- Li₂TiS₃ (Immm): HSE06 computed E_g 0.74 eV
- Hf2GeO6 (C2/c): GW (G0W0 from r²SCAN) computed E_g 6.13 eV
- HgSe₂ (C2/m): HSE06 computed E_g 0.75 eV
- NaMoS₂ (P1̄): HSE06 computed E_g 1.49 eV
- Tl2SnSb2Se6 (P-3): HSE06 computed E_g 1.09 eV
- β-cesium tin iodide: r²SCAN+rVV10 computed E_g 0.47 eV
- gold(I) bromide (Cmcm): r²SCAN+D4 computed E_g 1.92 eV
- Ti₂OF₄ (Immm): r2SCAN computed E_g 0.00 eV
- BeSO4 (Pc): HSE06 computed E_g 8.90 eV
- Cs₃InSn₄ (Pmn2₁): HSE06 computed E_g 1.13 eV
- MnPt(CN)₃ (P1̄): r2SCAN computed E_g 0.45 eV
- Li3CuNbO5 (P-1): r2SCAN computed E_g 1.21 eV
- Cs₂TiS₄ (Cmcm): r²SCAN+rVV10 computed E_g 0.97 eV
- Cs₂SbBrCl₅ (I4₁/amd): HSEsol computed E_g 0.68 eV
- antimony arsenide (R3m): r²SCAN+rVV10 computed E_g 0.00 eV; vs expt.: band gap 0 eV (metallic, no gap)
- Co2P3O10 (P21/m): r²SCANh computed E_g 0.92 eV
- CuZnBeSe₃ (Cc): HSE06 computed E_g 0.00 eV
- orthorhombic silver indium sulfide: DD-r²SCANH with spin-orbit coupling computed E_g 1.90 eV; vs expt.: band gap 1.96 eV (orthorhombic, single crystal)
- Tl₃ZnBr₅ (I4/mcm): DD-RSH-CAM with spin-orbit coupling computed E_g 4.07 eV
- K₃AgBr₄ (Pm3̄m): HSE06 computed E_g 2.85 eV
- CaMg9O10 (Pmmm): HSE06 computed E_g 6.14 eV
- PbGaIO₆ (P312): r²SCANh computed E_g 3.21 eV
- Se4SCl2 (C2): r²SCAN+rVV10 computed E_g 1.80 eV
- KFePdF₆ (Pmmm): r²SCAN+U computed E_g 1.07 eV